Computed values

h-MgO [P63/mmc], started as P63/mmc; HSE06@PBE; calculated energy gap: 5.20 eV; vs experiment: MgO (rock salt, Fm-3m): band gap = 7.83 eV
hafnium zirconium sulfide (HfZrS4), 2D form, uniaxial ε = +1.6% along the shortest lattice translation; LDA; calculated smallest direct gap: 1.054 eV
barium cobalt bismuth oxide (BaCo2Bi2O) [P4/mmm], -2.25% (001) biaxial strain, out-of-plane dimension fixed; PBE; N(E) within ~0.2 eV of EF: 1.056 states/eV per atom; spin polarisation near the Fermi level: -31.78 %; maximum site-projected spin moment: 1.250 Bohr magnetons; energy relative to the unstrained structure: 12.56 meV atom⁻¹; mean in-plane stress σ∥ (positive = tensile): -3.667 GPa
CoFe [Pm-3m], +3% uniaxial strain along [111]; PBEsol; N(E) within ~0.2 eV of EF: 0.752 states/eV per atom; spin polarisation near the Fermi level: -63.18 %; maximum site-projected spin moment: 2.712 Bohr magnetons; energy relative to the unstrained structure: 9.554 meV atom⁻¹; longitudinal stress in uniaxial tension (+) or compression (−): 9.323 GPa; vs experiment: unstrained CoFe (ordered CsCl type, Pm-3m): ordered moment = 3.05 μB (for Fe, approximate)
Ru-Ir compound RuIr [P-6m2], +1% (10-10) biaxial strain, out-of-plane dimension fixed; WC; N(E) within ~0.2 eV of EF: 0.901 states/eV per atom; ⟨vF⟩: 5.461 10⁵ m/s
Li5SbO5 [C2/m], +3% uniaxial deformation along [001]; GLLB-SC (remark: doubtful); orientationally averaged effective hole mass (harmonic average): 1.773 m0
Zn4S3Se [P3m1]; GLLB-SC; effective mass of electrons: 0.19 m0
magnesium lead zinc sulfide (MgPbZnS3) [Imm2]; PBE0@PBE; calculated smallest direct gap: 2.982 eV
B1 CsF, (001)-plane biaxial strain: +3%; PBEsol; calculated smallest direct gap: 5.496 eV
1T-HfSe2 [P-3m1]; optB88-vdW; G_Hill: 22.83 GPa; aggregate Young's modulus Y (VRH): 55.80 GPa; c11: 117.2 GPa; c12: 24.06 GPa; c13: 8.64 GPa
La2RuAlO6 [P4/mmm], at 3 GPa; PBE; N(E) within ~0.2 eV of EF: 0.297 states/eV per atom; spin polarisation near the Fermi level: -20.86 %
hexagonal antiperovskite NaBa3N; PBEsol; N(E) within ~0.2 eV of EF: 0.774 states/eV per atom
scandium ruthenium carbide (Sc3RuC4) [Immm]; PBEsol (remark: doubtful: it includes the strain energy of another functional's geometry); ΔHf: -0.54 eV atom⁻¹
W-Co-Ni compound W4CoNi [R-3m], P = 6 GPa; PBEsol; net spin moment: 0.14 μ_B/atom
cadmium tin selenide (CdSnSe2) [P4mm]; r2SCAN+rVV10; cell parameter a: 5.212 Å; lattice parameter c: 4.006 Å; ρ_calc: 5.936 g cm⁻³; average distance from each atom to its closest neighbor: 2.741 Å
Co-Mn compound Co2Mn [I4/mcm]; PBE; net spin moment: 0.86 μ_B/atom
indium gold sulfide (In3Au5S4) [C2/m]; PBE; ρ_calc: 7.759 g cm⁻³; average distance from each atom to its closest neighbor: 2.494 Å; cell parameter a: 15.21 Å; b: 6.125 Å; lattice parameter c: 6.750 Å; angle β between the conventional lattice vectors a and c: 97.08 deg
Sc2O2S [P63/mmc]; PBEsol; lowest optical-branch frequency at the BZ center (negative for an imaginary mode): 100.4 cm^-1; mean clamped-ion dielectric constant: 6.469; direction-averaged n(0): 2.543; optical anisotropy Δn (ne − no): -0.020
barium titanium tin oxide (Ba2TiSnO6) [Fm-3m]; LDA; ρ_calc: 6.842 g cm⁻³; average distance from each atom to its closest neighbor: 2.148 Å; cell parameter a: 8.049 Å; mean Ba-site bond distance (CN = 12): 2.846 Å
Ga2PAs [Cm]; GFN1-xTB (tight binding); V/N: 23.2 Å³ per atom
cadmium indium hafnium oxide (CdIn2HfO6) [P-6m2]; r2SCAN+rVV10; ΔHf: -2.05 eV atom⁻¹
CuSnF6 [R-3], -2% uniaxial strain along [0001]; PBEsol; net spin moment: 0.12 μ_B/atom
Rb2V2OF10 [P2/c]; PBE+U; ΔHf: -2.97 eV atom⁻¹
bcc Fe [Im-3m]; PET-OMat-S (machine-learned potential); polycrystalline longitudinal sound velocity: 5.335 km/s; polycrystalline transverse sound velocity: 3.169 km/s; elastic Debye temperature θD: 464.4 K; vs experiment: longitudinal speed of sound = 5.85 km/s (plate (bulk) velocity), transverse speed of sound = 3.24 km/s (polycrystal, 295 K), Debye temperature = 457 K (bcc, 0 K, calorimetric)